Computed values

formula, symmetry, case, theory, cell volume per atom [Å³/atom], experiment
orthorhombic GaAl2P3, No. 36, "Cmc21 configuration, 44% heteroatomic pairs", GFN1-xTB (tight binding), 21.8, -
tetragonal Sr2HfSnO6, No. 87, -, PW91, 14.0, -
orthorhombic Sr2CaTi3O9, No. 65, under uniaxial strain of -1% in the [010] direction, MACE-MPA-0 (machine-learned potential), 12.0, -
corundum-type Ga2O3, -, ε_biax = +0.8% in the (0001) plane, GFN1-xTB (tight binding), 10.5, "unstrained Ga2O3 (C2/m): volume = 10.44 Å³/atom (273 K, diffraction)"
rhombohedral BaPb3, No. 166, -, PBE, 34.8, -
hexagonal V6As5P, No. 189, external pressure of 1.5 GPa, SevenNet-0 (machine-learned potential), 14.8, -
CaMgAsBr, Pmm2, -, PBE+SOC, 34.0, -
InN, -, -, SevenNet-l3i5+D3(BJ) (machine-learned potential), 15.8, volume = 15.39 Å³/atom (diffraction)
trigonal HfZrVTe6, No. 156, -, PBE+D3(BJ), 26.6, -
cubic Cd4Se3S, No. 221, -, LDA, 21.3, -
cubic TaNbW2, No. 216, external pressure of 12 GPa, PET-OMAD-S (machine-learned potential), 15.7, -
rhombohedral GaAlAsSb, No. 160, -, PBEsol, 26.0, -
monoclinic PdPtCo2O4, No. 10, ε_biax = +1.5% in the (010) plane, PET-MAD-S 1.6 (machine-learned potential), 10.4, -
tetragonal perovskite KNbO3, -, ε_biax = +0.75% in the (001) plane, LDA, 12.6, unstrained KNbO3 (P4mm): volume = 12.98 Å³/atom (diffraction)
ZnO, -, -, PW91, 12.3, "volume = 11.90 Å³/atom (298 K, diffraction)"
Nb3ReS4Se4, P3m1, -1% biaxial strain in the (0001) plane, r²SCAN+D3(BJ), 19.9, -